First-principles data

- ilmenite CdSnO3, Cu_Sn center, 1 in 8: PBEsol+SOC net spin moment of the cell 1 μB, largest spin moment on one atom 0.412 μB, largest orbital moment on one atom, in size 0.034 μB
- Y5HfP6 in C2/m, (010) surface, 17.6 Å film: MACE-MPA-0 (machine-learned potential) surface energy 1.4 J/m2
- K3PdH5 in #127: HSE06 lattice constant a 7.407 Å, lattice constant c 5.819 Å; vs measured: a = 7.432, c = 5.811 Å (diffraction)
- cubic BaFeO3, Cr_Fe center, 1 in 7: r2SCAN+rVV10 density of states within about 0.4 eV of the Fermi level 0.088 states/eV per atom, spin polarisation near the Fermi level 56.50 %, net spin moment of the cell 26 μB, largest spin moment on one atom 3.797 μB
- CaCo3B2 in #191, Va_B^× center, 36-atom cell: r²SCAN density of states within about 0.4 eV of the Fermi level 0.497 states/eV per atom
- Ba3VO5 in #140, K_Ba center (10-fold site), 1 in 12: r²SCAN lattice constant a 7.310 Å, lattice constant c 11.80 Å, mean distance from the doped site to its 10 nearest neighbours 3.124 Å, change in volume per atom 0.442 %
- V5S4 in #87: r²SCAN lattice constant a 8.930 Å, lattice constant c 3.168 Å; vs measured: a = 8.988, c = 3.224 Å (diffraction)
- Li2CaGe in #225, Va_Li^× center, 64-atom cell, from the pure elements: PBEsol (remark: doubtful) formation energy -0.3 eV
- Zr2Ga(10-10) in #194, 12.5 Å film: HSE12s density of states within about 0.2 eV of the Fermi level 1.028 states/eV per atom
- ordered Sr0.5Ca0.5Cu2O2 in #119: PBEsol mean electron effective mass 0.28 m_e
- ordered Sn0.2Ge0.8 in #8, In_Sn center (site 1 of 2), 1 in 6: HSE06 density of states within about 0.4 eV of the Fermi level 0.123 states/eV per atom
- BaPt4In6(100) in #121, 10.6 Å film: r²SCAN density of states within about 0.2 eV of the Fermi level 0.514 states/eV per atom